First-principles data

rSCAN gives L12 NiFe₃ an average DOS within approximately ±0.4 eV of the Fermi level of 0.877 states/eV per atom, a spin polarization around the Fermi energy of -71.14 % and a maximum site-projected spin moment of 2.737 μ_B. DFT-LDA predicts that the (0001) surface of β-Ge3N4 (P63/m) (7.7 Å film) has an ionization energy of 6.07 eV. PET-OMat-S (machine-learned potential) gives B2 AlNi an average volume per atom of 12.0 Å³ per atom. Measurements on it find a volume of 11.96 Å³/atom (diffraction). GGA-PBEsol gives a neutral P interstitial in In5GaP4As2 (P1) (24-atom cell) a greatest distance moved by any host atom of 1.279 Å. optB88-vdW predicts that NiNbSi (#216) has an average DOS within approximately ±0.2 eV of the Fermi level of 0.956 states/eV per atom and a Fermi-surface average of vF of 3.060 10⁵ m/s. GGA-PBE predicts that PbGe₂Si₃C₃Sn₃ (#8) has an average volume per atom of 20.6 Å³ per atom. GGA-PBEsol gives ordered Ga₀.₅Al₀.₅N (#156) a computed minimum direct band gap of 2.815 eV. GGA-PBEsol predicts that Al₆NiPt₃ (#156) has a unit-cell parameter a of 4.157 Å and a c of 10.23 Å. DFT-LDA predicts that the ordered W₀.₆Mo₀.₄(010) surface (#69) (8.9 Å film) (remark: doubtful: it includes the strain energy of another functional's geometry) has a surface energy γ of 3.66 J/m2. GGA-PBE predicts that the InCuTe₂(010) surface (#12) (6.2 Å film) has a surface energy γ of 0.33 J/m2. GGA-PBE predicts that the CoFeB₂(100) surface (#31) (4.5 Å film) has a magnetic moment per atom of 0.38 μB per atom. SCAN predicts that a 2D form of BiSbSeTe₂ has an electron affinity χ of 4.46 eV.